Simulation summary

Compound & Space group & System & measured & Functional & Remark & Result \\
\hline
Co2 Fe4 Pd1 & I4mm, No. 107 & under biaxial strain of -1.6% in the (110) plane & - & DFT-PBEsol & - & volume 11.4 Å³/atom \\
Ga2 Mg3 Pd4 & P$\bar{3}$m1, No. 164 & under biaxial strain of +1.2% in the (0001) plane & - & DFT-r2SCAN & doubtful & energy relative to the unstrained cell 3.305 meV/atom \\
wurtz-stannite AgCd$_{2}$GaS$_{4}$ & - & under biaxial strain of -3% in the (001) plane & - & TASK & - & electron effective mass 0.22 m_e \\
Ba1 C5 La1 Ti2 & P4/mmm, No. 123 & - & - & vdW-DF3-opt2 & - & volume 15.6 Å³/atom \\
ordered Hg$_{0.75}$Zn$_{0.25}$S$_{0.75}$Te$_{0.25}$ & Pm, No. 6 & - & - & mBJ & - & onset of strong absorption (10 per μm) 2.509 eV; reflectance at 589 nm 22.50 %; refractive index at 589 nm 2.763; extinction coefficient at 589 nm 0.317; refractive index at 193 nm 2.459; extinction coefficient at 193 nm 1.282 \\
Cr1 Ir6 Zr1 & P4/mmm, No. 123 & lattice fixed to that of VCrIr$_{6}$ & - & DFT-PBEsol & - & density of states within about 0.2 eV of the Fermi level 0.615 states/eV per atom; spin polarisation near the Fermi level 22.27 %; largest spin moment on one atom 0.720 μB; magnetocrystalline anisotropy (positive for an easy axis) -0.108 meV/atom; magnetocrystalline anisotropy per volume (positive for an easy axis) -1.276 MJ/m³; orbital moment of the most magnetic element 0.008 μB \\
Co1 Cu1 Fe3 Pd1 & P3m1, No. 156 & - & - & HISS & - & magnetic moment 1.83 μB/atom \\
P1 Rh1 Ru1 & F$\bar{4}$3m, No. 216 & - & - & DFT-r2SCAN & - & elastic constant C44 33.98 GPa; Poisson's ratio (Hill average) 0.371; longitudinal speed of sound in a polycrystal 6.114 km/s; transverse speed of sound in a polycrystal 2.767 km/s; elastic Debye temperature 385.8 K \\
sphalerite ZnSe & - & - & bulk modulus = 62.4 GPa & DFT-PBEsol & - & bulk modulus 65 GPa \\
K2 S6 Ta1 Zr1 & Fm$\bar{3}$m, No. 225 & - & - & MACE-MPA-0 (machine-learned potential) & - & volume 24.7 Å³/atom \\
2H-TaS2 & P63/mmc & +2.4% uniaxial strain along [1-100] & - & GW (G0W0@PBE) & - & theoretical band gap 0.00 eV \\
Br6 Ti1 Y1 & Fm$\bar{3}$m, No. 225 & - & - & SevenNet-l3i5 (machine-learned potential) & - & volume 39.2 Å³/atom \\
ordered SrSi$_{0.5}$Ge$_{0.5}$H$_{6}$ & R$\bar{3}$m, No. 166 & +2.4% (0001) biaxial strain, out-of-plane dimension fixed & - & SOGGA & - & electron effective mass 0.30 m_e \\
C1 Ca1 Co1 & P4/nmm, No. 129 & - & - & MS-B86bl & - & density of states within about 0.2 eV of the Fermi level 0.379 states/eV per atom \\
Co1 Fe1 Ni1 & Pnma, No. 62 & - & Fe0.3333Co0.3333Ni0.3333 (alloy, Fm-3m): saturation moment per atom = 1.7 μB (5 K, SQUID magnetometry) & DFT-HSE06 & - & magnetic moment 2.04 μB/atom \\
Hf5 Mo1 Ni4 & P4/mmm, No. 123 & - & - & SevenNet-l3i5 (machine-learned potential) & - & bulk modulus 156 GPa \\